First-principles data

| compound | symmetry | case | method | remark | result | measured |
|---|---|---|---|---|---|---|
| Ni3CoB2 | Fmm2 | - | r2SCAN meta-GGA | - | density of states N(E) averaged over approximately E_F ± 0.4 eV 0.674 states/eV per atom; spin polarization around the Fermi energy -26.71 %; highest spin moment of any atom 1.235 Bohr magnetons | - |
| LuLaO3 | P-6m2 | - | r2SCAN meta-GGA | - | calculated E_gap 2.25 eV | LuLaO3 (perovskite, Pnma): optical gap 5.6 eV |
| Mo5W6Nb | Immm | - | HSE06 hybrid DFT | - | density of states N(E) averaged over approximately E_F ± 0.4 eV 0.359 states/eV per atom | - |
| NiTi3Zr3Sb2 | P31m | silver-on-titanium substitution (Ag_Ti), 1 in 9 | r2SCAN meta-GGA | - | cell length a 7.366 Å; c lattice constant 3.724 Å; ⟨d⟩ from the doped site to its 2 NNs 2.609 Å; atomic volume change ΔΩ/Ω_0 -0.100 % | - |
| ZnKP | P-6m2 | (11-20) face, 12.1 Å film | HSE06 hybrid DFT | - | VBM depth below vacuum 3.95 eV | - |
| Sn2CuAu | P-1 | platinum-on-gold substitution (Pt_Au) (site 1 of 2), 1 in 6 | N12 | - | density of states N(E) averaged over approximately E_F ± 0.4 eV 0.345 states/eV per atom | - |
| InTe | I4/mcm | (101) face, 8.1 Å film | WC | doubtful: it includes the strain energy of another functional's geometry | surface formation energy 0.47 J/m2 | - |
| SrGe2P2 | R-3m | two-dimensional (2D) nanosheet, 2 layers | HISS | - | calculated smallest direct gap 0.652 eV | - |
| Rh2BaSi2 | P21/c | - | r2SCAN meta-GGA | - | cell length a 7.923 Å; lattice constant b 6.718 Å; c lattice constant 7.685 Å; angle between the a and c axes of the conventional cell 91.36 ° | a = 7.926, b = 6.645, c = 7.679 Å (single crystal, single-crystal diffraction, on the paper's own axes) |
| CuCa2F8 | C2/m | (100) face, 4.4 Å film | DFT (PBEsol) | - | VBM depth below vacuum 6.53 eV | - |
| ordered Sn0.0625Ge0.75Si0.1875 | P3m1 | neutral germanium vacancy (V_Ge) (site 5 of 12), 64-atom cell | r2SCAN meta-GGA | - | mean outward relaxation of the nearest neighbours around the defect -0.606 Å; largest host-atom relaxation distance 2.275 Å | - |
| WCo2Ge2 | Fmmm | - | DFT (PBEsol) | - | Debye temperature from elastic constants 277.0 K | - |
| HgZn2SeTe2 | P3m1 | - | r2SCAN meta-GGA | - | cell length a 4.328 Å; c lattice constant 21.26 Å | - |
| Zr4Sc | C2/m | niobium-on-zirconium substitution (Nb_Zr), 1 in 24 | DFT (PBEsol) | - | substitutional energy 0.49 eV | - |
| P2S5 | C2/c | germanium-on-phosphorus substitution (Ge_P), 1 in 8 | HSE06+D3(BJ) | - | calculated ε(lowest unoccupied) − ε(highest occupied) 1.128 eV; M_tot per cell 1 Bohr magnetons; highest spin moment of any atom 0.369 Bohr magnetons | - |
| Zr2Hf3C4N | R-3m | neutral hafnium vacancy (V_Hf) (site 1 of 2), 30-atom cell | r2SCAN meta-GGA | doubtful: the cell's symmetry or starting geometry may have kept it from a lower structure | mean outward relaxation of the nearest neighbours around the defect 0.135 Å; largest host-atom relaxation distance 0.138 Å | - |
| Ag3SiTe4 | I-42m | (100) face, 6.2 Å film | DFT (PBEsol) | - | surface formation energy 0.35 J/m2 | - |
| GaAg2BaGe | P4/nmm | neutral gallium vacancy (V_Ga), 30-atom cell | r2SCAN meta-GGA | - | mean outward relaxation of the nearest neighbours around the defect 0.045 Å; largest host-atom relaxation distance 0.279 Å | - |
| BaMoSbO6 | P312 | neutral Ba interstitial, 27-atom cell, from the pure elements | SCAN+rVV10 | doubtful: it includes the strain energy of another functional's geometry | E_form 1.49 eV | - |
| yavapaiite-type ZrBaP2O8 | - | chlorine-on-oxygen substitution (Cl_O) (site 2 of 3), 1 in 32 | DFT-LDA | doubtful: it includes the strain energy of another functional's geometry | substitutional energy 4.50 eV | - |
| Al2BaS4 | P4/nbm | - | AM05 | - | E_form -1.50 eV/atom | - |
| GaPdY2 | P4/mmm | - | DFT (PBEsol) | - | Debye temperature from elastic constants 264.8 K | - |
| Al2GeS | I-42d | (110) face, 7.9 Å film | EV93 | - | VBM depth below vacuum 4.64 eV | - |
| Sc3Zr | - | (0001) film, about 8 Å thick | r2SCAN meta-GGA | - | workfunction 3.87 eV | - |